MACE-MPA-0 (machine-learned potential) predicts that Sr2GaBiO6 (C2/m) has a lowest zone-centre optic mode frequency (negative when imaginary) of 77.80 cm^-1. SevenNet-l3i5 (machine-learned potential) predicts that Na2SrSiO4 (I-42m) has a V/N of 14 A^3/atom. GGA-PBEsol gives Ca2ZrSnN4 (P2/m) (under 4 GPa) (remark: doubtful) a total (electronic + ionic) dielectric constant of 54. r2SCAN+D3(BJ) predicts that CSe2 (Cmce) (under 1.5 GPa) (remark: doubtful: two programs disagree under rVV10) has a lowest zone-centre optic mode frequency (negative when imaginary) of 43.09 cm^-1. HSE gives LuWO4 (P2/c) (biaxially strained by +1.6% in the (010) plane) a V/N of 12 A^3/atom. As measured, unstrained YNbO4 (M fergusonite (monoclinic), C2/c) has a highest zone-centre phonon of 815 cm⁻¹ (powder, Raman-active modes only, Raman spectroscopy). HSE gives YNbO4 (P2/c) ([100] axis strained uniaxially by -2.4%) (remark: without LO-TO splitting) a maximum zone-center phonon frequency (no LO-TO splitting) of 836 cm^-1. HSE predicts that Sc3BiSeTe5 (Cm) has a calculated min. direct gap of 1.402 eV. GW (G0W0 from HSE06) predicts that C2HgN2S2 (P2_1/c) (keeping the C2HgN2Se2 lattice) has a calculated min. direct gap of 5.378 eV. PBEsol+DMFT gives IrRhZnGa (F-43m) a largest screened d-shell local moment in the paramagnetic phase of 0.042 μB, a largest instantaneous d-shell moment m_inst of 1.129 μB and a mass enhancement factor of 1.050. Experiment gives Te2Bi2S (R-3m) a band gap of 0.22 eV (polycrystal, from the Seebeck coefficient against temperature). HISS+SOC gives tetradymite (Te2Bi2S) (R-3m) a calculated min. direct gap of 0.180 eV. r²SCAN predicts that delafossite InCuO2 (R-3m) has a highest Γ-point phonon frequency of the simulation cell of 669.5 cm^-1. r2SCAN+D3(BJ)-ATM predicts that CaAl2Ge2O8 (P-3) has an enthalpy of formation of -2.7 eV/atom. In experiments on SiSe2 (phase not stated), the band gap is 2.4 eV. HSE predicts that SiSe2 (P6_322) has a calculated bandgap energy of 1.1 eV. GGA-PBEsol predicts that CuBiOTe (P4/nmm) has a lowest zone-centre optic mode frequency (negative when imaginary) of 48.36 cm^-1. GGA-PBEsol gives Au3Al (P-6m2) a density of electronic states g(E) within roughly 0.2 eV on either side of the Fermi level of 0.209 states/eV per atom, a mean carrier speed at the Fermi energy of 8.754 10⁵ m/s, a ħω_p (directional average) of 5.878 eV, an intraband plasma frequency ωp (E ∥ ab) of 5.756 eV, a ħω_p,c of 6.114 eV and a (ρλ)_avg over directions of 15.59 10⁻¹⁶ Ω m². mBEEF gives Sr2ZnS2F2 (P-4m2) a V/N of 20 A^3/atom. GGA-PBEsol predicts that TaW3Mo3Al (R3) has a stiffness matrix element C33 of 357.0 GPa, a stiffness matrix element C44 of 141.2 GPa, an isotropic Poisson ratio (VRH) of 0.319, an aggregate compressional wave velocity VP of 5.370 km/s, a polycrystalline shear wave velocity of 2.770 km/s and a Debye temperature derived from elastic moduli of 368.7 K. WC predicts that SnPb3Ge4Si4 (P1) (remark: doubtful: it includes the strain energy of another functional's geometry) has an enthalpy of formation of 0.2 eV/atom. HSE06+D3(BJ) predicts that HfSn2Te6 (P-3m1) (biaxially strained by -1% in the (0001) plane) has a density of electronic states g(E) within roughly 0.2 eV on either side of the Fermi level of 0.203 states/eV per atom, an energy difference ΔE with respect to the unstrained lattice of 1.627 meV atom⁻¹ and an average in-plane stress (tensile positive) of -0.805 GPa. r²SCAN predicts that Ba2Y2Ag2S2Te3Se (Cm) has a hole effective mass (harmonic mean over directions) of 0.383 m0, a polycrystalline shear modulus in the Voigt-Reuss-Hill approximation of 26.80 GPa, a Young's modulus E in the Hill approximation of 67.26 GPa, a highest Γ-point phonon frequency of the simulation cell of 236.4 cm^-1, a mixing enthalpy with respect to Cmcm BaYAgSSe2 and Cmcm BaYAgSTe2 of 4.294 meV atom⁻¹ and an isotropic Poisson ratio (VRH) of 0.255. WC predicts that ZrTiLiIn (P4mm) has a density of electronic states g(E) within roughly 0.2 eV on either side of the Fermi level of 0.541 states/eV per atom. GGA-PBEsol gives KRhS2 (P-3m1) a hole effective mass (harmonic mean over directions) of 1.258 m0, a polycrystalline shear modulus in the Voigt-Reuss-Hill approximation of 37.61 GPa, a Young's modulus E in the Hill approximation of 96.13 GPa, a stiffness matrix element C11 of 140.7 GPa and a stiffness matrix element C12 of 53.35 GPa. GAM predicts that Hf5W (P4/mmm) has a lowest zone-centre optic mode frequency (negative when imaginary) of 66.95 cm^-1. r²SCAN predicts that NbRhSi (F-43m) has a hole effective mass (harmonic mean over directions) of 0.410 m0.